Computed values

* HfLi$_{8}$O$_{6}$ (R$\bar{3}$, #148), under biaxial strain of +1.2% in the (0001) plane: PBEsol mean atomic volume 9 Å3/atom
* Cs$_{2}$SiSe$_{3}$ (C2/m, #12), sheared by +5.4% between the [001] and [010] axes: HSE06 calculated band gap 3.1 eV
* ordered TiSi$_{0.625}$Ge$_{0.375}$ (Pm, #6), under biaxial strain of +2% in the (001) plane: PBEsol a-axis lattice constant 8.553 Å, b 3.680 Å, c 8.505 Å, crystallographic density D$_{x}$ 5.216 g/cm3, average distance from each atom to its closest neighbor 2.628 Å, shortest Si–X distance (X in the first shell) 2.610 Å
* Mn$_{3}$OF$_{5}$ (P$\bar{1}$, #2), under biaxial strain of +4.5% in the (001) plane: PBEsol (remark: not the ground state) calculated band gap 0.0 eV
* BeLiSb (P6$_{3}$mc, #186): PBEsol (remark: without LO-TO splitting) highest-frequency Γ mode without LO–TO splitting 462 1/cm
* NiSi (Pmmn, #59), uniaxial [010] strain of -1.2%: r²SCAN (remark: without LO-TO splitting) highest-frequency Γ mode without LO–TO splitting 422 1/cm [observed: NiSi (Pnma): highest zone-centre phonon = 398 cm⁻¹ (film, Raman scattering at room temperature)]
* Sb2SeTe2, sheet, +1% uniaxial strain along a shortest lattice vector: GLLB-SC calculated band gap 1.4 eV
* SnSi3 (R3m): PBE mean atomic volume 24 Å3/atom
* B2 AuLu, biaxially strained by +3% in the (001) plane, cell otherwise fixed: PBEsol electronic density of states near the Fermi level (within about 0.2 eV) 0.501 states/eV per atom, mean Fermi speed 6.990 10⁵ m/s, mean biaxial stress (tension positive) 5.817 GPa
* RhHfGe (P$\bar{6}$2m, #189), under biaxial strain of -1.5% in the (10$\bar{1}$0) plane: PBEsol electronic density of states near the Fermi level (within about 0.2 eV) 0.690 states/eV per atom, E(ε) − E(0) 6.980 meV/atom, mean biaxial stress (tension positive) -4.714 GPa
* Sn$_{4}$GePb$_{3}$ (Pm, #6): PBE mean atomic volume 38 Å3/atom
* Al$_{2}$In$_{2}$As$_{3}$Sb (R3m, #160): PBEsol mean atomic volume 27 Å3/atom
* CdTe, under biaxial strain of +0.5% in the (110) plane: PBE mean atomic volume 37 Å3/atom [observed: unstrained CdTe (F-43m): volume = 34.01 Å³/atom (diffraction)]
* ordered W$_{0.75}$Mo$_{0.25}$O$_{3}$ (P4mm, #99), under biaxial strain of +0.75% in the (001) plane: PBEsol a-axis lattice constant 5.360 Å, c 7.828 Å, crystallographic density D$_{x}$ 6.197 g/cm3, average distance from each atom to its closest neighbor 1.834 Å, shortest Mo–X distance (X in the first shell) 1.739 Å, largest Mo–ligand distance in the first coordination shell 1.904 Å
* As$_{2}$Os$_{2}$O$_{7}$ (Fd$\bar{3}$m, #227): SevenNet-0 (machine-learned potential) (remark: without LO-TO splitting) highest-frequency Γ mode without LO–TO splitting 669 1/cm
* Ti2GeSiO8 (C2/m): rigid-ion Morse (force field) Voigt–Reuss–Hill shear modulus 139.4 GPa, VRH-averaged elastic modulus E 354.6 GPa, Hill-averaged Poisson ratio 0.272, v$_{L}$ (polycrystal) 9.784 km s⁻¹, S-wave velocity of the polycrystalline material 5.473 km s⁻¹, θ$_{D}$ from the mean sound velocity 852.0 K
* Al3In (Pm-3m): PBE mean atomic volume 19 Å3/atom
* hexagonal GaS, initialized in the P63/mmc phase: PBE+D3(BJ) crystallographic density D$_{x}$ 3.920 g/cm3, average distance from each atom to its closest neighbor 2.341 Å, a-axis lattice constant 3.591 Å, c 15.45 Å, d$_{min}$(Ga–any atom) 2.341 Å [observed: density = 3.75 g/cm³ (hexagonal), a = 3.57, c = 15.4 Å (hexagonal)]
* SnCdTe2 (C2/m), on the lattice of SnGeTe2: PBEsol min. optical phonon freq. at Γ (imag. as negative) 69.74 1/cm
* MnCd$_{4}$Se$_{5}$ (R3m, #160), at a pressure of 2 GPa: PBEsol (V − V$_{0}$)/V$_{0}$ -3.449 %
* LuCdKH$_{6}$ (P3m1, #156), lattice parameters set to KMgLuH$_{6}$ values: optB86b-vdW calculated band gap 0.9 eV
* wurtzite MgS (P6$_{3}$mc, #186): RPBE calculated minimum direct energy gap 3.602 eV
* Y$_{2}$C$_{3}$ (I$\bar{4}$3d, #220), under biaxial strain of +0.75% in the (001) plane: LDA electronic density of states near the Fermi level (within about 0.4 eV) 0.353 states/eV per atom
* RuNbN$_{2}$ (P$\bar{6}$, #174), at a pressure of 6 GPa: PBE electronic density of states near the Fermi level (within about 0.4 eV) 0.610 states/eV per atom